First-principles data

BaF$_4$Sr in #123 / r2SCAN, at 300 K with vibrations / volume at 300 K with vibrations by r2SCAN 18.31 Å³ per atom
zinc blende aluminum antimonide / r2SCAN+rVV10, at 300 K with vibrations / volume at 300 K with vibrations by r2SCAN 29.36 Å³ per atom [observed: volume = 28.86 Å³/atom (diffraction)]
Ni$_2$Os$_4$Sc$_3$ in #63 / r2SCAN, at 300 K with vibrations / volume at 300 K with vibrations by r2SCAN 15.70 Å³ per atom
double perovskite Ba$_2$O$_6$SbSc / r2SCAN, at 300 K with vibrations / volume at 300 K with vibrations by r2SCAN 14.05 Å³ per atom
rutile hafnium dioxide in #136 / r2SCAN, at 300 K with vibrations / volume at 300 K with vibrations by r2SCAN 12.64 Å³ per atom [observed: HfO2 (P21/c): volume = 11.53 Å³/atom (diffraction)]
BeSeO4 in I-4 / r2SCAN+rVV10, at 300 K with vibrations / volume at 300 K with vibrations by r2SCAN 12.69 Å³ per atom
aluminium arsenate in #65 / r2SCAN, at 300 K with vibrations / volume at 300 K with vibrations by r2SCAN 9.05 Å³ per atom [observed: AlAsO4 (P3121): volume = 13.68 Å³/atom (diffraction)]
AgLaO$_2$ in #194 / r2SCAN, at 300 K with vibrations / volume at 300 K with vibrations by r2SCAN 19.54 Å³ per atom
O$_4$SnZr in #65 / r2SCAN, at 300 K with vibrations / volume at 300 K with vibrations by r2SCAN 12.60 Å³ per atom
θ-Al2O3 in C2/m / r2SCAN, at 300 K with vibrations / volume at 300 K with vibrations by r2SCAN 9.46 Å³ per atom [observed: volume = 9.37 Å³/atom (diffraction)]
cubic Y4MnGa12 in Im-3m / r2SCAN, at 300 K with vibrations / volume at 300 K with vibrations by r2SCAN 18.84 Å³ per atom
CuScTe2 in P3m1 / r2SCAN+rVV10, at 300 K with vibrations / volume at 300 K with vibrations by r2SCAN 25.88 Å³ per atom
AlBe$_3$CuO$_5$ in #156 / r2SCAN, at 300 K with vibrations / volume at 300 K with vibrations by r2SCAN 8.10 Å³ per atom
BeAl2O4 in R-3 / r2SCAN, at 300 K with vibrations / volume at 300 K with vibrations by r2SCAN 10.35 Å³ per atom [observed: BeAl2O4 (Pnma): volume = 8.14 Å³/atom (diffraction)]
Sc9Al3O2 in P-3m1 / r2SCAN, at 300 K with vibrations / volume at 300 K with vibrations by r2SCAN 18.50 Å³ per atom
Ca2Al3O6 in I-43m / r2SCAN, at 300 K with vibrations / volume at 300 K with vibrations by r2SCAN 16.64 Å³ per atom
PaCoC2 in P4/nmm / r2SCAN, at 300 K with vibrations / volume at 300 K with vibrations by r2SCAN 11.52 Å³ per atom
Br$_6$Ge$_2$Mg in #205 / r2SCAN, at 300 K with vibrations / volume at 300 K with vibrations by r2SCAN 34.73 Å³ per atom
VO in Pmmn / r2SCAN, at 300 K with vibrations / volume at 300 K with vibrations by r2SCAN 9.84 Å³ per atom [observed: VO (Fm-3m): volume = 8.74 Å³/atom (diffraction)]
Hf2Rh5PtB in I4mm / r2SCAN, at 300 K with vibrations / volume at 300 K with vibrations by r2SCAN 14.45 Å³ per atom
Cd$_2$Cu$_4$Zn in #148 / r2SCAN, at 300 K with vibrations / volume at 300 K with vibrations by r2SCAN 14.62 Å³ per atom
CuLuO$_2$ in #166 / r2SCAN, at 300 K with vibrations / volume at 300 K with vibrations by r2SCAN 14.54 Å³ per atom
scheelite-type YAsO4 in I41/a / r2SCAN, at 300 K with vibrations / volume at 300 K with vibrations by r2SCAN 11.79 Å³ per atom [observed: YAsO4 (I41/amd): volume = 12.40 Å³/atom (diffraction)]
S$_8$Sc$_4$Sn in #12 / r2SCAN, at 300 K with vibrations / volume at 300 K with vibrations by r2SCAN 22.63 Å³ per atom